DFT results

rVV10 gives C10H8Br2F2N2Pd in No. 2 (under 1 GPa pressure) (remark: doubtful) an average electron effective mass of 1.69 m0.
HSE06 predicts that Hf2TaSe3Te3 in No. 156 has a calculated electronic band gap of 0.00 eV.
TPSSh gives tetragonal WO3 in P4/ncc (+1.5% uniaxial strain along [001]) a lowest photon energy hν with α ≥ 10 μm⁻¹ of 2.674 eV, an index of refraction n for 589 nm light of 2.812, an Im(ñ) at 589 nm of 0.043, an index of refraction n for 193 nm light of 1.419 and an Im(ñ) at 193 nm of 1.685. Experimentally, unstrained WO3 (P21/c) has a refractive index of 2.5 (single crystal, 298 K, mean of principal indices, modified Chaulnes method).
r2SCAN gives TaCo3Si5 in No. 119 a volume per atom of 13.4 Å^3/atom.
SevenNet-l3i5 (machine-learned potential) gives SnGeC4 in No. 164 a volume per atom of 11.5 Å^3/atom.
OFR2 predicts that Ni3Sn in P63/mmc (at 2 GPa) has a volume per atom of 12.3 Å^3/atom. Measurements on Ni3Sn (P63/mmc) at ambient pressure find a volume of 12.89 Å³/atom (diffraction).
HSE06+D3 predicts that Zn2In2S5 in No. 160 ((11-20)-plane biaxial strain: -0.75%) has a volume per atom of 21.7 Å^3/atom. Experimentally, unstrained Zn2In2S5 (R3m) has a volume of 22.00 Å³/atom (diffraction).
HSE12s gives Sn3Zn2CdSe3Te3 in No. 157 a calculated electronic band gap of 1.56 eV.
WC gives a sheet of WS2 (+0.5% biaxial strain in its plane) a softest optical mode frequency at q = 0 (negative if unstable) of 291.3 cm⁻¹.
r2SCAN predicts that Ni3Cu2Ga in No. 65 (+3% strain along the [001] axis, no transverse cell relaxation) has an average DOS within approximately ±0.2 eV of the Fermi level of 0.573 states/eV per atom, a strain energy of 6.435 meV per atom and a uniaxial normal stress (compression negative) of 6.040 GPa.
PET-OMat-S (machine-learned potential) predicts that LiCr2IO6 in No. 146 has a C44 of 63.95 GPa, a Hill-averaged Poisson ratio of 0.279, a longitudinal sound speed in the polycrystalline material of 6.174 km s⁻¹, a transverse acoustic velocity vT in polycrystalline form of 3.418 km s⁻¹ and a ΘD (elastic) of 504.9 K.
PBEsol+D3 predicts that Bi2S2ICl in No. 156 has a calculated direct gap Eg,dir of 1.097 eV.
r2SCAN predicts that Li2CdSiS2Se2 in No. 9 ((001)-plane biaxial strain: +0.75%) has a longest Li–neighbour distance in the first coordination sphere of 2.570 Å and a lattice strain perpendicular to the (001) planes of -0.465 %.
MACE-MPA-0 (machine-learned potential) predicts that Sc6ZrTi in No. 25 has an isotropic shear modulus μ (Hill approximation) of 42.09 GPa, an aggregate Young's modulus Y (VRH) of 101.3 GPa, a Hill-averaged Poisson ratio of 0.203, a longitudinal sound speed in the polycrystalline material of 5.490 km s⁻¹, a transverse acoustic velocity vT in polycrystalline form of 3.350 km s⁻¹ and a ΘD (elastic) of 389.4 K.
HSE06+D3 predicts that C12H8AgN5O3 in No. 5 has a calculated electronic band gap of 3.35 eV.
HSE06 gives CsLiTeBr4Cl2 in No. 5 a volume per atom of 37.6 Å^3/atom.
vdW-DF2 gives Ag15P4S16Cl3 in No. 220 a calculated electronic band gap of 1.52 eV.
PBEsol predicts that Cd7Cu in No. 65 has a D_calc of 8.912 g cm⁻³, an average nearest-neighbour interatomic distance of 2.790 Å, an a of 7.685 Å, a b-axis length of 14.29 Å, a cell parameter along the c axis of 2.886 Å and an average of the 12 shortest interatomic distances from the Cd site of 3.079 Å.
HSE06 predicts that BiTaS4 in No. 52 has a calculated electronic band gap of 0.60 eV.
WC predicts that MgTi3Fe4 in No. 166 has an average DOS within approximately ±0.2 eV of the Fermi level of 0.936 states/eV per atom, a spin polarisation near the Fermi level of -69.43 % and a largest single-site spin moment (m_max) of 0.817 μB.
MACE-MPA-0 (machine-learned potential) gives PuSn3 in No. 221 (remark: not the ground state) a longitudinal sound speed in the polycrystalline material of 3.495 km s⁻¹, a transverse acoustic velocity vT in polycrystalline form of 1.814 km s⁻¹ and a ΘD (elastic) of 205.2 K.
r2SCAN predicts that CsAgPtF6 in P312 has a K0 of 24 GPa.
HSE06 predicts that Co4Ga in No. 87 ((001)-plane biaxial strain: -2.4%) has an average DOS within approximately ±0.2 eV of the Fermi level of 0.291 states/eV per atom, a spin polarisation near the Fermi level of -24.48 % and a largest single-site spin moment (m_max) of 1.780 μB.
OFR2 gives NiB4 in No. 166 an average DOS within approximately ±0.2 eV of the Fermi level of 0.173 states/eV per atom.
LAK gives K2PbBr6 in No. 87 a volume per atom of 33.8 Å^3/atom.
WC predicts that Pb4CdS5 in No. 79 has an average electron effective mass of 0.21 m0.
PET-OMat-S (machine-learned potential) gives InZr3Bi5 in No. 191 a volume per atom of 32.0 Å^3/atom.
HSE06 gives Mg2BeCd3Se6 in P3m1 an average electron effective mass of 0.17 m0.
HSE06 gives Hf2SiGeO8 in No. 51 a volume per atom of 10.4 Å^3/atom.
r2SCAN gives YTeF in No. 194 (+1.2% strain applied along the [11-20] axis) a strain energy of 0.781 meV per atom and a uniaxial normal stress (compression negative) of 0.922 GPa.
r2SCAN predicts that Sc2InTe in No. 194 (lattice fixed to that of Sc2InSe) has an average DOS within approximately ±0.2 eV of the Fermi level of 0.570 states/eV per atom, an isotropic shear modulus μ (Hill approximation) of 41.06 GPa, an aggregate Young's modulus Y (VRH) of 108.5 GPa, a C11 of 129.0 GPa, a C12 of 72.20 GPa and a C13 of 92.38 GPa.
MACE-MPA-0 (machine-learned potential) gives HfTa3C4 in No. 12 an E_f of -0.78 eV atom⁻¹.